Calculated properties

LaPb3 (space group Pm-3m) by DFT (PBE) → electronic density of states near the Fermi level (within about 0.2 eV) 0.679 states/eV per atom, isotropic shear modulus μ (Hill approximation) 15.68 GPa, isotropic Young's modulus in the Voigt–Reuss–Hill (VRH) scheme 42.09 GPa, elastic modulus C11 57.20 GPa, elastic modulus C12 37.98 GPa, elastic modulus C44 21.77 GPa
Co2PtAl2 (space group I4/mmm) by DFT (PBE) (remark: doubtful) → electronic density of states near the Fermi level (within about 0.2 eV) 0.831 states/eV per atom
corundum-type titanium(III) oxide by DFT-LDA (remark: doubtful) → electronic density of states near the Fermi level (within about 0.2 eV) 0.417 states/eV per atom
NiAs-type nickel(II) telluride (space group No. 194) by r2SCAN+rVV10 → electronic density of states near the Fermi level (within about 0.2 eV) 0.589 states/eV per atom, ⟨v_F⟩ 5.025 10⁵ m/s
zinc-blende tantalum carbide by r2SCAN meta-GGA → electronic density of states near the Fermi level (within about 0.2 eV) 0.320 states/eV per atom, ⟨v_F⟩ 7.605 10⁵ m/s
MgDy (space group Pm-3m) by DFT (PBE) → electronic density of states near the Fermi level (within about 0.2 eV) 6.854 states/eV per atom, ⟨v_F⟩ 0.504 10⁵ m/s, spin polarization ratio near the Fermi energy -85.97 %, maximum atom-resolved spin moment 5.533 Bohr magnetons; vs measured: ordered moment = 6 μB (powder, for Dy, neutron diffraction)
HfTaCN (space group R3m) by LAK → electronic density of states near the Fermi level (within about 0.2 eV) 0.269 states/eV per atom, ⟨v_F⟩ 8.421 10⁵ m/s
tungsten (W) by LDA+SOC → electronic density of states near the Fermi level (within about 0.2 eV) 0.456 states/eV per atom, ⟨v_F⟩ 7.735 10⁵ m/s
ordered Sn0.5Ge0.5 (space group No. 187) by LAK → electronic density of states near the Fermi level (within about 0.2 eV) 0.010 states/eV per atom
TmSb (space group Fm-3m) by DFT (PBEsol) (remark: doubtful: the run may have ended in a false, metastable or unconverged electronic or spin state) → electronic density of states near the Fermi level (within about 0.2 eV) 6.301 states/eV per atom, ⟨v_F⟩ 0.639 10⁵ m/s, spin polarization ratio near the Fermi energy -91.59 %, maximum atom-resolved spin moment 1.428 Bohr magnetons
Sn1 Te4 Zr1, sheet by DFT (PBE) → electronic density of states near the Fermi level (within about 0.2 eV) 0.358 states/eV per atom
C5 Ti4 W1 (space group No. 166), ε_[0001] = +3.6%, uniaxial by DFT (PBE) → electronic density of states near the Fermi level (within about 0.2 eV) 0.217 states/eV per atom, strain energy E_s 17.92 meV/atom, axial stress under uniaxial loading (tensile positive) 15.73 GPa
WC-type VN (space group P-6m2), +3% uniaxial strain along [1-100] by DFT-LDA → electronic density of states near the Fermi level (within about 0.2 eV) 0.172 states/eV per atom, strain energy E_s 13.65 meV/atom, axial stress under uniaxial loading (tensile positive) 17.62 GPa
Ta4Nb2N3 (space group Cm) by DFT (PBEsol) → electronic density of states near the Fermi level (within about 0.2 eV) 0.365 states/eV per atom
PbSrRu2O6 (space group Amm2), on the lattice of BaSrRu2O6 by SCAN → electronic density of states near the Fermi level (within about 0.2 eV) 0.542 states/eV per atom
Cu3Au-type MnNi3 by WC → electronic density of states near the Fermi level (within about 0.2 eV) 1.150 states/eV per atom, ⟨v_F⟩ 2.364 10⁵ m/s, spin polarization ratio near the Fermi energy 14.21 %, maximum atom-resolved spin moment 2.961 Bohr magnetons; vs measured: ordered moment = 3.18 μB (powder, for Mn, ordered, W = 0.905, neutron diffraction)